First-principles data

Within BLYP+SOC, ScHfIrAg in F-43m is found to have a volume of 19.2 Å³/atom.
Within HSE06, Sc2Ag3 in I4/mmm is found to have a volume of 19.4 Å³/atom.
Ni4Au in R-3m (under 2 GPa pressure) was studied in EAM (force field), where its volume equals 12.2 Å³/atom.
V7Pt in Im-3m was studied in MACE-MPA-0 (machine-learned potential), where its volume equals 13.6 Å³/atom.
Within HSE06+D3, TiSe2I2 in C2/m is found to have a volume of 30.6 Å³/atom.
Mg2Zn2S3Se in Pm was studied in AM05, where its volume equals 21.9 Å³/atom.
Within PET-OMat-S (machine-learned potential), CaZnC2N4 in R-3m (superlattice period 1 + 1) is found to have a volume of 12.9 Å³/atom.
Experiment gives BCl (P42/nmc) at ambient pressure a volume of 22.29 Å³/atom (diffraction). Within LDA, BCl in P42/nmc (at 0.5 GPa) is found to have a volume of 17.9 Å³/atom.